According to MACE-MPA-0+D3(BJ) (machine-learned potential), barium manganite (BaMnO$_3$) (space group P6$_3$mc, No. 186) has a cell volume per atom of 14 A^3/atom. Measurements on BaMnO3 (P63/mmc) find a volume of 13.54 Å³/atom (diffraction).

According to LDA, ScGe$_2$SbTe$_5$ (space group P3m1, No. 156) (remark: doubtful: the gap is so narrow that the bands may be inverted) has a hole effective mass (harmonic mean over directions) of 0.055 m₀.

At the SevenNet-l3i5 (machine-learned potential) level, PbNi$_3$SnS$_2$ (space group R-3m, No. 166) (under biaxial strain of +1.2% in the (0001) plane) shows a cell volume per atom of 18 A^3/atom.

At the PET-OMAD-S (machine-learned potential) level, Cs2Mg5Sn3 (space group I4/mmm) shows an elastic tensor component C$_{44}$ of 13.96 GPa.

At the GGA-PBEsol level, LaAsP$_2$ (space group C2/m, No. 12) shows a cell volume per atom of 21 A^3/atom.

According to PET-OMat-S (machine-learned potential), Ni$_3$AgCu$_2$Sn$_2$ (space group Pmm2, No. 25) (under biaxial strain of +3.6% in the (001) plane) has an elastic strain energy of 14.84 meV/atom and an average in-plane normal stress (+ tensile, − compressive) of 4.534 GPa.

At the r²SCAN+D3(BJ) level, GeSi3O8 (space group P3) (at 1.5 GPa) shows a cell volume per atom of 15 A^3/atom.

At the SevenNet-0 (machine-learned potential) level, MgSn$_3$Zn$_2$O$_6$ (space group P3m1, No. 156) shows a formation enthalpy of -1.4 eV per atom.

According to SevenNet-l3i5 (machine-learned potential), CsInZr2O6 (space group P4/mmm) has a minimum optical phonon frequency ω$_{min}$ at the Γ point (imaginary modes negative) of -184.0 cm-1.

At the GGA-PBEsol level, Co$_2$AgAu (space group P-6m2, No. 187) shows a net magnetic moment μ of 0.9 Bohr magnetons per atom.

According to GGA-PBE, Nb2WHfSi4 (space group Pm, #6) has a cell volume per atom of 16 A^3/atom.

At the CHGNet 0.3.0 (machine-learned potential) level, ordered Hg$_{0.5}$Zn$_{0.5}$S$_{0.5}$Se$_{0.5}$ (space group R3m, No. 160) (remark: without LO-TO splitting) shows a maximum zone-center phonon frequency (no LO-TO splitting) of 226 cm-1.

According to PET-MAD-S 1.6 (machine-learned potential), ordered InP$_{0.25}$As$_{0.5}$Sb$_{0.25}$ (space group Pm, No. 6) has a minimum optical phonon frequency ω$_{min}$ at the Γ point (imaginary modes negative) of 36.73 cm-1.

According to r²SCAN, ordered Ta$_{0.5}$Nb$_{0.5}$Al$_3$ (space group C2/m, No. 12) (under uniaxial strain of +2.4% in the [001] direction) has an electronic density of states near the Fermi level (within about 0.4 eV) of 0.146 states/eV per atom, an elastic strain energy of 7.278 meV/atom and a σ (uniaxial, tension positive) of 6.113 GPa.

According to LDA, ordered Cd$_{0.125}$Hg$_{0.25}$Zn$_{0.625}$Te (space group Pm, No. 6) has a cell volume per atom of 29 A^3/atom.

At the HSE06@PBE level, Zn2STe (space group P3m1) shows a calculated energy band gap of 1.0 eV. When ZnS0.5Te0.5 (alloy) is measured, the band gap is 2.36 eV.